1. VMoGe2Si2 (F222), at the lattice parameters of TiMoGe2Si2: PBE electronic density of states near the Fermi level (within about 0.2 eV) 0.615 states/eV per atom
2. defect chalcopyrite cadmium gallium telluride, under uniaxial strain of -0.75% in the [001] direction: PBE unit-cell parameter a 6.269 Å, c-axis length 11.90 Å, mass per unit volume 5.412 g/cc, ⟨d_NN⟩ 2.699 Å, minimum distance from Cd to its nearest neighbors 2.868 Å, longest Cd–neighbour distance in the first coordination sphere 2.868 Å [expt.: unstrained CdGa2Te4 (I-4): a = 6.093, c = 11.81 Å (diffraction); unstrained CdGa2Te4 (defect chalcopyrite, I-4): density 5.77 g/cm³]
3. Hf2ZrTiO8 (P2/m), under uniaxial strain of +1.5% in the [001] direction: HSE06 theoretical band gap 3.9 eV
4. FeSi-type RuSi (P213), +1.5% uniaxial strain along [001]: PBE cell volume per atom 13 A^3/atom
5. wurtzite indium(III) arsenide (P63mc): r²SCAN+D3(BJ)-ATM (remark: without LO-TO splitting) highest optical phonon frequency at Γ 215 1/cm [expt.: InAs (P63mc): highest zone-centre phonon 217.2 cm⁻¹ (nanostructure, 78 K, Raman scattering)]
6. ScGa3O6 (Cm), (001) plane strained biaxially by +3%: r2SCAN E_strain 10.19 meV/atom, direction-averaged in-plane stress σ_ip (positive for tension) 5.587 GPa
7. VTa3Si4 (Pmmm): r2SCAN mass per unit volume 9.774 g/cc, ⟨d_NN⟩ 2.561 Å, unit-cell parameter a 3.512 Å, b 3.689 Å, c-axis length 9.260 Å, ⟨d_NN⟩ (V site, 12-fold coordination) 2.713 Å
8. OsIrSe4 (P2/m), at 1 GPa: LDA theoretical band gap 0.0 eV
9. CdPt2 (Fd-3m): PBE (remark: without LO-TO splitting) highest optical phonon frequency at Γ 238 1/cm
10. SrMnTiSe4 (Imma): PBEsol electronic density of states near the Fermi level (within about 0.4 eV) 0.271 states/eV per atom, spin polarisation of the electronic states near the Fermi level 50.88 %, maximum spin magnetic moment on a single atom 4.064 Bohr magnetons
11. silver gallium ditelluride (R3m): optB88-vdW cell volume per atom 27 A^3/atom [expt.: AgGaTe2 (I-42d): volume 29.51 Å³/atom (diffraction)]
12. In2GaN3 (P3m1): PBE bulk modulus B_0 132 GPa